Sn4Ge3 in C2/m by LDA (VWN) => density of states within about 0.2 eV of the Fermi level 0.477 states/eV per atom
ZrSSe in R3m, lattice fixed to that of SnSSe by PET-OMat-S (machine-learned potential) => bulk modulus 34 GPa
K2AgNbS4 in Fddd by PBE => calculated smallest direct gap 2.178 eV
TaNbC in P3m1 by PET-OMAD-S (machine-learned potential) => lowest optical phonon at the zone centre (negative if imaginary) 28.35 cm⁻¹
HfSi5N8 in R-3m by r2SCAN => lowest optical phonon at the zone centre (negative if imaginary) 110.6 cm⁻¹, mean electronic relative permittivity 5.715, long-wavelength refractive index (mean over directions) 2.391
magnesium metaniobate in P42/mnm by PBEsol (remark: without LO-TO splitting) => top optical phonon 851 cm⁻¹ [observed: MgNb2O6 (Pbcn): highest zone-centre phonon = 906.8 cm⁻¹ (powder, doped, Raman)]
FeTeS in Pmn21, sheared by +4.5% between the [001] and [100] axes by PBEsol (remark: without LO-TO splitting) => top optical phonon 364 cm⁻¹
β-quartz germanium(IV) oxide by PBE+D3(BJ) => calculated smallest direct gap 3.004 eV [observed: GeO2 (rutile, P42/mnm): band gap = 4.68 eV]